Simulation summary

Q: What does HSE06@PBE give for ordered Hf₀.₅Zr₀.₅O₂ (space group P4̄m2, no. 115) (uniaxially strained by +3% along [001])?
A: The calculated band gap is 6.36 eV.

Q: What does GGA-PBEsol give for Y2Sc3AlN6 (space group Cm)?
A: The calculated band gap is 0.19 eV.

Task: estimate the r²SCAN result for CuTi (space group Pm3̄m, no. 221) (constrained to the CuZr lattice).
Answer: calculated band gap 0.00 eV

Task: estimate the GGA-PBEsol result for Li₃CaMnN₃ (space group R3̄, no. 148).
Answer: calculated band gap 0.86 eV
When Li3CaMnN3 (R-3) is measured, the band gap is 1.19 eV (powder, diffuse reflectance).